Calculations on K2Na2BaP2 [#166] with r2SCAN+rVV10 yield a formation energy of -0.63 eV per atom. Calculations on Na2ZnTiSe4 [I-42m] (no spin) with r2SCAN+rVV10 yield a formation energy of -1.14 eV per atom. Calculations on Na2Au8InAl7 [#1] with r2SCAN yield a formation energy of -0.43 eV per atom. With r2SCAN, we obtain for Ba2Y5Mg6 [#139] a formation energy of -0.06 eV per atom. Calculations on MoAlB3 [#63] with r2SCAN yield a formation energy of -0.19 eV per atom. Calculations on CaNb2O6 [#147] with HSE06 yield a formation energy of -2.94 eV per atom. Experiment gives CaNb2O6 (Pbcn) a formation enthalpy of -2664 kJ/mol (powder, 298.15 K). With r2SCAN, we obtain for ZrNb [#123] a formation energy of 0.06 eV per atom. With r2SCAN, we obtain for AgP3 [#122] a formation energy of 0.08 eV per atom. In experiments on AgP3 (phase not stated), the formation enthalpy is -16.6 kcal/mol, or -0.18 eV/atom (298 K). With r2SCAN+rVV10, we obtain for TlBi [#123] a formation energy of 0.01 eV per atom. With r2SCAN, we obtain for BiTiS2 [#166] a formation energy of -1.09 eV per atom. Calculations on CsNbMoO6 [#46] with r2SCAN yield a formation energy of -2.53 eV per atom. Calculations on BaAl2O(BO3)2 [#155] with HSE06 yield a formation energy of -2.96 eV per atom. Calculations on PbInNbS2 [R3m] with r2SCAN yield a formation energy of -0.82 eV per atom. With r2SCAN, we obtain for ScTaN2 [#141] a formation energy of -1.70 eV per atom. Calculations on Y2(CO3)2(SO4) [#15] with r2SCAN yield a formation energy of -2.36 eV per atom. Calculations on ScOI [#129] with HSE06+D3 yield a formation energy of -2.75 eV per atom. With r2SCAN, we obtain for GaHfTa2N2 [#194] a formation energy of -1.08 eV per atom. Calculations on SrPtGa [#62] with r2SCAN yield a formation energy of -0.87 eV per atom. With PBEsol, we obtain for LuMgInGa [#47] a formation energy of -0.41 eV per atom. With r2SCAN+rVV10, we obtain for La2Ge2I [#194] a formation energy of -1.07 eV per atom. Calculations on Na2PtSe2 [#36] with HSE06 yield a formation energy of -0.96 eV per atom. Calculations on Mg2PBr [#166] with r2SCAN+rVV10 yield a formation energy of -1.08 eV per atom. With r2SCAN, we obtain for LiInS2 [#65] a formation energy of -1.10 eV per atom. Calculations on Hg3BeF4 [#82] with optB86b-vdW yield a formation energy of -1.81 eV per atom. Calculations on Ag2GeP2 [#122] with r2SCAN+rVV10 yield a formation energy of 0.00 eV per atom. Calculations on CsI3Br3 [#1] with r2SCAN+rVV10 yield a formation energy of -0.62 eV per atom. With r2SCAN+rVV10, we obtain for LiCdBSe3 [#9] a formation energy of -0.63 eV per atom. Calculations on Rb2TlSn3I9 [#123] with optB86b-vdW yield a formation energy of -0.73 eV per atom. Calculations on Be2ThB2O7 [#31] with r2SCAN yield a formation energy of -3.09 eV per atom. With r2SCAN+rVV10, we obtain for NaYCS [#12] a formation energy of -1.18 eV per atom. Calculations on Zr2RhIrBi2 [#115] with r2SCAN+D4 yield a formation energy of -0.81 eV per atom. Calculations on Cd2(O2)F2 [#14] with r2SCAN yield a formation energy of -1.57 eV per atom.